PBE0 gives Sc2O3 (C2/m) a volume per atom of 12.0 Å³/atom. Measurements on Sc2O3 (Ia-3) find a volume of 11.92 Å³/atom (diffraction). G0W0 with spin-orbit coupling gives orthorhombic In2YN3 (Cmc2_1, No. 36) a theoretical electronic band gap of 2.23 eV. Boltzmann equation in PET-MAD, on a structure that the potential relaxed and DFT didn't predicts that La2O2Se (P-3m1) (temperature: 300, grain: 50) has an orientationally averaged lattice thermal conductivity κ_lat with grain-boundary scattering (d = 50 nm, T = 300 K, ML potential, BTE) of 4.56 W/m·K. r2SCAN predicts that monoclinic Ge3SiO8 (P2_1/c, No. 14) has a formation energy from the elements of -2.06 eV atom⁻¹. r2SCAN predicts that hexagonal SnIr (P6/mmm, No. 191) has a mass per unit volume of 13.04 g cm⁻³, an energy above the convex hull of competing phases of 78 meV per atom, a cohesion energy of 5.37 eV atom⁻¹ and a N(EF) of 0.26 per eV per atom. the Boltzmann equation for a metal (r2SCAN, scaled by Ziman's formula, with PBEsol's spin-orbit correction) gives orthorhombic GaZn2Pt3 (Pmmm, No. 47) (spin-orbit: if heavy) an electrical resistivity due to phonon scattering at 77 K in the Ziman approximation, using r2SCAN with any correction for spin-orbit interaction of 1.43 μΩ-cm. r2SCAN+U predicts that monoclinic VMg3O4 (P2/c, No. 13) has a formation energy from the elements of -2.81 eV atom⁻¹. r2SCAN+rVV10 predicts that a (01-12)-oriented rhombohedral Sn2Li2S3 surface (R-3m, No. 166) (remark: perhaps lowered by a distortion) has an E_surf of 0.33 J m-2.